- orthorhombic Al6Cu4ThZn2 [Immm, #71]: r2SCAN+rVV10 magnetic moment per atom 0.00 μB per atom
- trigonal Al2Mg2SSe4 [P-3m1, #164]: r2SCAN+rVV10 mean atomic volume 22.4 Å³ per atom
- Cs3ScSe3 [P21/c]: r2SCAN meta-GGA modulus of rigidity 6 GPa, elastic modulus 15 GPa
- monoclinic Pb4(CO3)I6·H2O [P21/m, #11]: HSE06 hybrid DFT calculated lowest direct bandgap 3.11 eV
- (120)-oriented tetragonal As4Ta5 surface [I4/m, #87]: r2SCAN meta-GGA specific surface energy 1.35 J m⁻²
- monoclinic AsCdPbSb [Cc, #9]: HSE06 hybrid DFT calculated bandgap 0.00 eV
- orthorhombic BN3Zr4 [Cmmm, #65]: r2SCAN meta-GGA mean atomic volume 12.7 Å³ per atom
- (131)-oriented orthorhombic B3FeNb surface [Cmcm, #63]: RPBE RPBE adsorption energy of H -0.38 eV, E_ads of OH (RPBE) -0.51 eV, RPBE adsorption energy difference ΔE_H − ΔE_OH 0.12 eV
- orthorhombic InS [Pnnm, #58], Co substituting for In: the study of a defect (r2SCAN, against HSE06's band edges) defect formation energy for a midgap Fermi level, minimized over the allowed atomic chemical potentials 1.31 eV
- W2Al [I4/mcm], (001) surface: r2SCAN meta-GGA work function Φ 4.38 eV
- rhombohedral AgLaO2 [R-3m, #166]: B3LYP, of the electrons alone, at long wavelengths refractive index 1.991, birefringence Δn 0.014
- orthorhombic Ga7Mo8O32Rh [Fmm2, #42]: r2SCAN+U B0 225 GPa
- (011)-oriented orthorhombic CeSb2 surface [Cmce, #64]: r2SCAN+rVV10 work function Φ 3.91 eV
- CaSnO3 [R-3]: r2SCAN+rVV10 mean atomic volume 13.2 Å³ per atom [observed: volume = 13.29 Å³/atom (diffraction)]
- FeSbTe [P21/c]: r2SCAN+rVV10 magnetic moment per atom 0.00 μB per atom
- pyrite-type Se2Zn: DD-RSH-CAM with spin-orbit coupling calculated difference between the lowest direct and fundamental band gaps (E_dir − Eg) in DD-RSH-CAM 0.27 eV
- orthorhombic AuBaErTe3 [Cmcm, #63]: HSE06 hybrid DFT (remark: 4f levels left out) calculated lowest direct bandgap 1.45 eV
- monoclinic CdCu2S2Se2Si [C2, #5]: r2SCAN+rVV10 density ρ 4.98 g cm⁻³, energy relative to the most stable decomposition products 12 meV/atom, cohesive energy per atom 3.79 eV per atom
- (041)-oriented orthorhombic Ca2IrLa surface [Cmcm, #63]: r2SCAN+rVV10 specific surface energy 0.66 J m⁻²
- calcite-type AlBO3 [R-3c]: G₀W₀@r2SCAN offset of the lowest direct bandgap above the fundamental bandgap in one-shot GW before excitonic corrections 0.13 eV
- tetragonal Pd5Rh [P4/mmm, #123]: r2SCAN+rVV10 density ρ 12.01 g cm⁻³, energy relative to the most stable decomposition products 25 meV/atom, cohesive energy per atom 4.65 eV per atom, DOS at the Fermi level 1.13 per eV per atom
- orthorhombic AsGaSc2 [Cmcm, #63]: r2SCAN meta-GGA mean atomic volume 20.4 Å³ per atom
- Sn7Ge16RuO48 [P1]: r2SCAN meta-GGA mean atomic volume 13.2 Å³ per atom
- (001)-oriented monoclinic GeS3Sc6 surface [P21/m, #11]: r2SCAN meta-GGA specific surface energy 1.13 J m⁻²
- orthorhombic As2Rh5Th [Immm, #71]: r2SCAN meta-GGA enthalpy of formation -0.74 eV per atom
- Zn2Sn2Sb3As [C2]: HSE06 hybrid DFT calculated lowest direct bandgap 0.46 eV, calculated band gap with SOC 0.27 eV
- trigonal Hf2N3Sc [P-3m1, #164], compare: mixture: BEEF-vdW against the same mixture relaxed again reaction energy for formation from competing phases with the BEEF-vdW functional 10 meV/atom
- (0001)-oriented trigonal HfTa2Te6 surface [P-31m, #162]: r2SCAN+D4 work function Φ 4.57 eV
- AgHgBr3 [Cmc21]: HSE06 hybrid DFT calculated bandgap 2.09 eV
- triclinic CrHf2O6 [P-1, #2]: r2SCAN+U density ρ 8.78 g cm⁻³, energy relative to the most stable decomposition products 136 meV/atom
- (110)-oriented tetragonal GeTa3 surface [P42/n, #86]: RPBE RPBE adsorption energy of H -0.77 eV, RPBE adsorption energy of N -1.53 eV, RPBE adsorption energy difference E_ads(H) − E_ads(N) 0.76 eV
- Sr6CaHf(BO3)6 [R-3]: DD-r2SCANH with spin-orbit coupling calculated bandgap 8.29 eV